Calculated properties

Within PBE, a N-for-O substitution (N$_\text{O}$) in ZnO (12.5% N doping) (remark: doubtful: the moment doesn't fit the electron count, so bands are partly filled on this k-mesh) is found to have a calculated widest gap near the Fermi level of 0.578 eV and a calculated gap between filled and empty levels of 0.000 eV. When undoped ZnO (P63mc) is measured, the band gap is 3.37 eV (powder, 10 K, photoluminescence).
Within PBE+D3(BJ), the (100) surface of KAlF4 [I-4m2] (18.3 Å film) is found to have a surface energy of 0.35 J/m2.
An O-for-N substitution (O$_\text{N}$) in VN [P6$_3$/mmc] (25% O doping) was studied in r2SCAN, where its lattice constant a equals 2.757 Å, its lattice constant c equals 5.226 Å, its mean distance from the doped site to its 6 nearest neighbours equals 2.111 Å and its change in volume per atom equals 1.297 %.
InGaSc2N4 [P3m1] was studied in PBEsol, where its lattice constant a equals 3.435 Å and its lattice constant c equals 10.74 Å.